When Cr$_3$GaS$_6$ in No. 156 is calculated with r²SCAN, the volume is 18 Å³ per atom.

When ZnGaAlTe4 in I-4 is calculated with r²SCAN, the volume is 31 Å³ per atom.

When Cd$_4$SSe$_3$ in No. 215 is calculated with r2SCAN+rVV10, the volume is 28 Å³ per atom.

We ran r²SCAN on epsilon-Cu3Sb in Pmmn and found that its volume is 15 Å³ per atom.

We ran r²SCAN on Ca2NH in R-3m and found that its volume is 16 Å³ per atom. As measured, Ca2NH (Fd-3m) has a volume of 16.28 Å³/atom (293 K, diffraction).

We ran r²SCAN on GeRa in No. 63 and found that its volume is 36 Å³ per atom.

When B1 SrTe is calculated with r2SCAN+rVV10, the volume is 37 Å³ per atom.

We ran r2SCAN+rVV10 on AgInSe$_4$Zn$_2$ in No. 121 and found that its volume is 25 Å³ per atom.

We ran r2SCAN+rVV10 on CdAl4As4S in Cm and found that its volume is 23 Å³ per atom.

We ran r2SCAN+rVV10 on Ba$_2$MnTe$_3$ in No. 62 and found that its volume is 36 Å³ per atom. Experiment gives Ba2MnTe3 (Pnma) a volume of 36.36 Å³/atom (diffraction).

When Fe7Co2 in P-3m1 is calculated with r²SCAN, the volume is 11 Å³ per atom.

When KC$_3$O$_5$N$_4$H in No. 14 is calculated with r²SCAN, the volume is 12 Å³ per atom.